First-principles data

With HSE06, we obtain for ZrAuGa2 [P4/mmm] a mean atomic volume of 17.5 Å3/atom. With r2SCAN, we obtain for NbAs [I4_1md] a lattice parameter along the a axis of 3.455 Å, a lattice parameter c of 11.78 Å, a D_calc of 7.931 g/cc, a mean nearest-neighbour distance of 2.624 Å and an average distance between Nb and its 6 nearest neighbours of 2.627 Å. Experiment gives it a = 3.449, c = 11.665 Å and a density of 7.93 g/cm³ (tetragonal).